{"formula": "sulvanite Cu3NbSe4", "sg": "P-43m, No. 215", "xc": "r2SCAN+D4", "cell parameter a [Å]": 5.623, "measured": "a = 5.654 Å (powder)"}
{"formula": "c-BN", "xc": "r2SCAN+D3", "second-order elastic constant C33 [GPa]": 831, "second-order elastic constant C44 [GPa]": 476, "second-order elastic constant C66 [GPa]": 476, "measured": "C44 = 480 GPa"}
{"formula": "cubic Y2O3", "sg": "Ia-3, No. 206", "xc": "BEEF-vdW", "formation enthalpy [eV/atom]": -3.63, "measured": "formation enthalpy = -1905.3 kJ/mol (298 K)"}
{"formula": "spinel CdCr2O4", "xc": "SCAN", "remark": "without LO-TO splitting", "maximum zone-center phonon frequency (no LO-TO splitting) [cm-1]": 695, "measured": "highest zone-centre phonon = 647 cm⁻¹ (cubic spinel, single crystal, 290 K, Raman scattering)"}
{"formula": "α-Ti3AlC2", "xc": "DFT-r2SCAN", "shear modulus (isotropic average) [GPa]": 138, "tensile modulus (isotropic) [GPa]": 326, "orientation-averaged Poisson's ratio": 0.178, "second-order elastic constant C11 [GPa]": 380, "second-order elastic constant C12 [GPa]": 79.9, "second-order elastic constant C13 [GPa]": 70.9, "measured": "shear modulus = 124 GPa, Young's modulus = 304 GPa (polycrystal, fine-grained), Poisson's ratio = 0.2 (295 K, pulse-echo ultrasound)"}
{"formula": "cubic CsPbCl3", "sg": "Pm-3m", "xc": "B3LYP", "calculated direct band gap [eV]": 3.47}
{"formula": "CsCl-type TlBr", "sg": "Pm-3m", "xc": "r2SCAN+D3", "sound velocity, longitudinal [km/s]": 2.30, "S-wave velocity VS [km/s]": 1.23, "θD [K]": 130, "measured": "longitudinal speed of sound = 2.13 km/s (298 K), transverse speed of sound = 1.096 km/s (CsCl type, single crystal, 298 K, Hill average of single-crystal constants, ultrasonic pulse), Debye temperature = 114 K (from elastic constants)"}
{"formula": "AlB2-type ScB2", "sg": "P6/mmm", "xc": "vdW-DF3-opt2", "mean atomic volume [Å³/atom]": 9.9, "measured": "volume = 10.08 Å³/atom (diffraction)"}
{"formula": "AlBr3", "sg": "P21/c, No. 14", "xc": "BEEF-vdW", "cell parameter a [Å]": 7.951, "unit-cell edge length b [Å]": 7.297, "c-axis length [Å]": 10.697, "unit-cell angle β [°]": 97.62}
{"formula": "zinc blende GaSb", "xc": "AM05", "Γ-point TO mode frequency [cm-1]": 218, "measured": "zone-centre TO phonon = 6.92 THz (cubic)"}
{"formula": "B2 CoAl", "sg": "Pm-3m, No. 221", "xc": "PBE0", "shear modulus (isotropic average) [GPa]": 129, "tensile modulus (isotropic) [GPa]": 287, "orientation-averaged Poisson's ratio": 0.116, "second-order elastic constant C11 [GPa]": 266, "second-order elastic constant C12 [GPa]": 54.3, "second-order elastic constant C13 [GPa]": 54.3, "measured": "Young's modulus = 294 GPa (B2)"}
{"formula": "NaBaP3O9", "sg": "P212121, No. 19", "xc": "r2SCANh", "calculated band gap [eV]": 7.28}
{"formula": "MnP-type NiSi", "sg": "Pnma", "xc": "r2SCAN0", "shear modulus (isotropic average) [GPa]": 102, "tensile modulus (isotropic) [GPa]": 261, "orientation-averaged Poisson's ratio": 0.277, "second-order elastic constant C11 [GPa]": 328, "second-order elastic constant C12 [GPa]": 182, "second-order elastic constant C13 [GPa]": 92.1, "measured": "NiSi (Pnma): Young's modulus = 132 GPa (average for polycrystalline thin film)"}
{"formula": "hexagonal Na3Sb", "sg": "P63/mmc, No. 194", "xc": "r2SCAN+rVV10, corrected for spin-orbit coupling", "formation enthalpy [eV/atom]": -0.56, "measured": "formation enthalpy = -219.5 kJ/mol (298 K)"}
{"formula": "cotunnite-type BaH2", "xc": "MS2", "mean atomic volume [Å³/atom]": 18.4, "measured": "volume = 18.54 Å³/atom (diffraction)"}
{"formula": "luberoite (Pt5Se4)", "xc": "BLYP", "mean atomic volume [Å³/atom]": 20.5, "measured": "volume = 18.35 Å³/atom (diffraction)"}
{"formula": "wurtzite MgTe", "xc": "r2SCANh", "calculated band gap [eV]": 3.65, "measured": "band gap = 3.49 eV (β, wurtzite, direct)"}
{"formula": "modified-fluorite RuO2", "xc": "DFT-PBE", "shear modulus (isotropic average) [GPa]": 150, "tensile modulus (isotropic) [GPa]": 381, "orientation-averaged Poisson's ratio": 0.274, "second-order elastic constant C11 [GPa]": 462, "second-order elastic constant C12 [GPa]": 190, "second-order elastic constant C13 [GPa]": 190}
{"formula": "Zn2In2S5", "sg": "R3m, No. 160", "xc": "vdW-DF-cx", "mean atomic volume [Å³/atom]": 21.8, "measured": "volume = 22.00 Å³/atom (diffraction)"}
{"formula": "ScAlO3 perovskite", "sg": "Pnma", "xc": "DFT (LDA)", "bulk elastic modulus [GPa]": 236, "measured": "bulk modulus = 218 GPa (orthorhombic perovskite, 298 K)"}
{"formula": "211 MAX phase Nb2AlC", "xc": "PBE0", "θD [K]": 608, "measured": "Debye temperature = 540 K (polycrystal, calorimetric, low-temperature heat capacity)"}
{"formula": "BaAg2SnS4", "sg": "I222, No. 23", "xc": "PBE+D3", "formation enthalpy [eV/atom]": -0.80}
{"formula": "MnPt", "sg": "P4/mmm, No. 123", "xc": "HSE06+D3", "cell parameter a [Å]": 2.833, "c-axis length [Å]": 3.607, "measured": "a = 2.827, c = 3.669 Å (diffraction)"}
{"formula": "Li(H2SeO3)(HSeO3)", "sg": "Pc", "xc": "RPBE", "remark": "it relaxed far from the starting structure", "mean atomic volume [Å³/atom]": 18.2, "measured": "volume = 10.82 Å³/atom (diffraction)"}